Computed values

Q: What does M05-2X give for Hg3Zn4Te7 (space group Cm)?
A: The theoretical band gap E_g is 3.49 eV.

Task: estimate the r2SCAN result for CoAg4Cu3 (space group P3m1).
Answer: theoretical band gap E_g 0.00 eV

Q: What does HSE06 give for Cu7Al (space group I4/mmm)?
A: The theoretical band gap E_g is 0.00 eV.

Task: estimate the vdW-DF result for InGaAl2N3P (space group Ima2).
Answer: theoretical band gap E_g 0.18 eV

Q: What does r2SCAN give for WTiSi2C4 (space group P3m1) (P3m1 order with 30% unlike pairs)?
A: The theoretical band gap E_g is 0.00 eV.

Q: What does rev-vdW-DF2 give for GePb8C3 (space group P3m1)?
A: The theoretical band gap E_g is 0.00 eV.

In experiments on unstrained BN (3-layer polytype, R3m), the optical gap is 5.95 eV (8 K, micro-photoluminescence).
Q: What does rVV10 give for r-BN (space group R3m) (+4.5% [1-100]/[11-20] shear strain)?
A: The theoretical band gap E_g is 3.86 eV.

Task: estimate the HSE06 result for SrCuIn3 (space group I4mm).
Answer: theoretical band gap E_g 0.00 eV

Q: What does PBEsol+SOC give for Ir7Co (space group Fm-3m)?
A: The theoretical band gap E_g is 0.00 eV.

Task: estimate the SCAN result for SrPd3Cu2 (space group P6/mmm) (lattice fixed to that of SrPd3Au2).
Answer: theoretical band gap E_g 0.00 eV

Task: estimate the r²SCAN+D3(BJ) result for Hg2SO4 (space group P2/c) ((001) biaxial strain, ε_∥ = +2.4%, ε_⊥ = 0).
Answer: theoretical band gap E_g 2.17 eV

Q: What does HSE06 give for YInTeSe (space group R3m)?
A: The theoretical band gap E_g is 0.50 eV.

In experiments on unstrained SiO2 (phase not stated), the band gap is 8.95 eV.
Task: estimate the DD-RSH-CAM result for SiO2 (space group I41/amd) (-1% uniaxial strain parallel to [100]).
Answer: theoretical band gap E_g 11.81 eV

Task: estimate the HISS result for Ba3Cd2P4 (space group C2/m).
Answer: theoretical band gap E_g 0.00 eV

Task: estimate the LDA result for NTe (space group Cmcm).
Answer: theoretical band gap E_g 0.00 eV

Q: What does B3LYP give for CsRb3Na2Li2Te4 (space group Fmm2)?
A: The theoretical band gap E_g is 3.34 eV.